Simulation summary

Q: What does DFT (r2SCAN) give for the (001) surface of ZrCuGe2 (P4/nmm)?
A: The E_vac − E_F is 4.88 eV.

Q: What does DFT (r2SCAN) give for TiN?
A: The bulk elastic modulus is 298 GPa.
Experimentally, it has a bulk modulus of 282 GPa (powder, radial X-ray diffraction in a diamond-anvil cell at 54.7 degrees).

Q: What does r2SCAN+rVV10 give for Fm-3m NbN (100)/P4₁2₁2 TeO₂ (101)?
A: The shortest film–substrate distance is 1.78 angstrom and the interface dipole potential step ΔV is -0.855 eV.

Q: What does r2SCAN+rVV10 with HSE06 band edges give for Im-3m Fe(110) on R3m GeTe(11-20) (remark: this method failed a lab check: a barrier's change between two metals on one substrate)?
A: The n-type barrier height is 0.750 eV.

Task: estimate the DFT (r2SCAN) result for PrRu2Si2 (I4/mmm).
Answer: adhesion work on the Mg(0001) surface (r2SCAN meta-GGA) 1.81 J/m² and ratio of work of adhesion to work of cohesion for the interface with Mg(0001) (DFT-r2SCAN) 1.485

Q: What does r2SCAN+rVV10 with HSE06 band edges give for P2₁/c Mg₃P₂O₈ (011) on top of R-3c InF₃ (01-12)?
A: The valence band offset ΔE_v (positive if lower in the substrate) is 2.62 eV and the conduction band offset ΔE_c (positive if lower in the substrate) is 3.42 eV.

Task: estimate the r2SCAN+rVV10 result for Fd-3m Ge(100) on I4/mmm Sr3Ti2O7(001).
Answer: separation work 1.40 J/m², shortest film–substrate distance 1.98 angstrom and interface dipole potential step ΔV 3.44 eV

Task: estimate the r2SCAN with HSE06 band edges result for the AlSb (001)–ZrN interface (remark: this method failed a lab check: a barrier's change between two contacts on one III–V crystal; this method failed a lab check: a barrier's change between two nitrides or other such compounds on Si or Ge).
Answer: n-type barrier height 1.23 eV and p-type barrier height 0.343 eV